ordered Mg0.5Zn0.25Hg0.25S (space group P-42m) by r²SCAN (remark: without LO-TO splitting) -> highest zone-center phonon frequency 352 cm⁻¹
stannite-type Cu2CdGeTe4, uniaxially strained by +1.6% along [001] by r²SCAN (remark: without LO-TO splitting) -> highest zone-center phonon frequency 221 cm⁻¹
SrCuNiZn2 (space group Cmcm), constrained to the SrNiAuZn2 lattice by r²SCAN (remark: without LO-TO splitting) -> highest zone-center phonon frequency 180 cm⁻¹
VRu2Zn (space group P4/mmm), under 12 GPa by PBEsol (remark: without LO-TO splitting) -> highest zone-center phonon frequency 277 cm⁻¹
Sr2AgSn3 (space group Cm) by MACE-MPA-0 (machine-learned potential) (remark: without LO-TO splitting) -> highest zone-center phonon frequency 125 cm⁻¹
Hf4GaPb (space group I422) by MACE-MPA-0 (machine-learned potential) (remark: without LO-TO splitting) -> highest zone-center phonon frequency 180 cm⁻¹
w-BN, shear strain of +1.12% between the [1-100] and [11-20] directions by PBEsol (remark: without LO-TO splitting) -> highest zone-center phonon frequency 1117 cm⁻¹ [experimental value: unstrained BN (hexagonal, AA' stacking, P63/mmc): highest zone-centre phonon 1367 cm⁻¹ (infrared spectroscopy)]
TlAt (space group Fm-3m) by PBEsol+SOC (remark: without LO-TO splitting) -> highest zone-center phonon frequency 44 cm⁻¹
B2PAs (space group P-4m2), ε_biax = -1.5% in the (100) plane by PBEsol (remark: without LO-TO splitting) -> highest zone-center phonon frequency 786 cm⁻¹
YScSe2 (space group R-3m) by PBEsol (remark: without LO-TO splitting) -> highest zone-center phonon frequency 231 cm⁻¹
MgSe2 (space group Pnnm) by PBEsol (remark: without LO-TO splitting) -> highest zone-center phonon frequency 273 cm⁻¹
Ca3Ag2Al (space group Cmmm) by PET-MAD-S 1.6 (machine-learned potential) (remark: without LO-TO splitting) -> highest zone-center phonon frequency 240 cm⁻¹